CuPd<sub>4</sub> (I4/mmm, no. 139); MACE-MPA-0 (machine-learned potential); formation energy per atom: -0.06 eV/atom
AuYP (P-6m2, no. 187); SevenNet-0 (machine-learned potential); formation energy per atom: -0.99 eV/atom
InAg<sub>2</sub>Lu (Fm-3m, no. 225); LDA+SOC (remark: doubtful: it includes the strain energy of another functional's geometry); formation energy per atom: -0.35 eV/atom
SnIn<sub>3</sub>Ca<sub>2</sub> (Cm, no. 8); r2SCAN; formation energy per atom: -0.52 eV/atom
Rh<sub>2</sub>MgCaN<sub>2</sub> (Fmmm, no. 69); HSE06; formation energy per atom: -0.39 eV/atom
ordered HfS<sub>1.25</sub>Te<sub>0.75</sub> (P3m1, no. 156); LDA; formation energy per atom: -1.34 eV/atom
PbCs<sub>2</sub>ClI<sub>3</sub>Br<sub>2</sub> (Fmm2, no. 42); HSE06; formation energy per atom: -1.16 eV/atom
K<sub>2</sub>SeO<sub>4</sub> (I4/mmm, no. 139); r2SCAN; formation energy per atom: -1.09 eV/atom; vs lab value: K2SeO4 (Pnma): formation enthalpy = -1110 kJ/mol (298 K)
Zn2Pb2AsP2Sb (C2); LDA (remark: doubtful: it includes the strain energy of another functional's geometry); formation energy per atom: 0.07 eV/atom
In3Ga2AlSb6 (C222); WC; formation energy per atom: -0.09 eV/atom
CoPt (R-3m); optB86b-vdW (remark: doubtful: it includes the strain energy of another functional's geometry); formation energy per atom: 0.01 eV/atom; vs lab value: CoPt (P4/mmm): formation enthalpy = -25 kJ/mol, or -0.13 eV/atom (thermochemical compilation)
AgAl4Si (P4/mmm); AM05; formation energy per atom: 0.07 eV/atom
Pb4S2SeTe (P4mm); PBEsol; formation energy per atom: -0.46 eV/atom
CoTiSi (P6<sub>3</sub>mc, no. 186); AM05; formation energy per atom: -0.81 eV/atom
WNa<sub>3</sub>O<sub>3</sub>F<sub>3</sub> (R3, no. 146); PBEsol; formation energy per atom: -2.52 eV/atom
LiCeGe (P6<sub>3</sub>/mmc, no. 194); HSE06 (remark: doubtful: the run may have ended in a false, metastable or unconverged electronic or spin state); formation energy per atom: -0.69 eV/atom
Sn2SSeTe2 (P3m1); rVV10 (remark: doubtful: it relaxed to a cell whose proportions differ from the given one's by over 8%); formation energy per atom: -0.19 eV/atom
LuAsTe (P4/nmm, no. 129); BEEF-vdW; formation energy per atom: -0.99 eV/atom
ordered NaAuBaTe<sub>0.5</sub>Se<sub>1.5</sub> (P1, no. 1); r2SCAN; formation energy per atom: -1.35 eV/atom
ZrBaN<sub>2</sub> (I-42d, no. 122); PET-MAD-S 1.6 (machine-learned potential); formation energy per atom: -1.48 eV/atom
ordered Ba<sub>0.5</sub>Ca<sub>2.5</sub>GaO (I4/mmm, no. 139); PBEsol; formation energy per atom: -1.36 eV/atom
ScNbS4 (P2/c); r2SCAN; formation energy per atom: -1.42 eV/atom
Cs2ThBr2Cl3I (Fmm2); MACE-MPA-0 (machine-learned potential); formation energy per atom: -2.09 eV/atom
GaScLi<sub>2</sub>Se<sub>4</sub> (I-4, no. 82); MACE-MPA-0 (machine-learned potential); formation energy per atom: -1.17 eV/atom